Simulation summary

Formula; Space group; Case; Theory; Remark; Volume [Å³ per atom]; lab value
CdI2-type SnSe2; -; -; r2SCAN+rVV10; -; 26; volume 25.74 Å³/atom (diffraction)
Bi1.3Lu0.7Sn2O7; No. 227; randomly mixed alloy; r2SCAN meta-GGA; The cell didn't keep the structure that is given, since the atoms of one kind of site moved 0.27 Å together, so its values are those of a distorted form; 13; -
Cr0.25Ru0.75Si; No. 198; randomly mixed alloy; r2SCAN meta-GGA; -; 13; -
In0.25V1.75O3; No. 15; randomly mixed alloy; r2SCAN+U; -; 10; -
TaTi7C8; No. 225; -; r2SCAN meta-GGA; -; 10; -
Ga0.5Al1.5O3; C2/m; random alloy; r2SCAN meta-GGA; -; 10; -
Sn2Se3S; No. 166; -; r2SCAN+rVV10; -; 26; -
BaMo0.25W0.75O4; I41/a; random alloy; r2SCAN meta-GGA; -; 17; -
PbTiO3; C2/m; -; r2SCAN+rVV10; -; 14; PbTiO3 (P4mm): volume 12.68 Å³/atom (298 K, diffraction)
Al0.125Sc3.875C3; No. 220; randomly mixed alloy; r2SCAN meta-GGA; -; 13; -
MoTe1.5Se0.5; No. 194; randomly mixed alloy; r2SCAN+rVV10; -; 25; -
RuSe2; P21/m; -; r2SCAN+rVV10; -; 20; RuSe2 (Pa-3): volume 17.42 Å³/atom (diffraction)
Ti2GeN; No. 194; -; r2SCAN meta-GGA; -; 13; -
Zn2VO(PO4)2; I4cm; -; r2SCAN+U; -; 13; volume 12.85 Å³/atom (293 K, diffraction)
Mg0.5Cd0.5CN2; No. 166; randomly mixed alloy; r2SCAN meta-GGA; -; 12; -
Sc1.792Y0.208O3; No. 206; randomly mixed alloy; r2SCAN meta-GGA; -; 12; -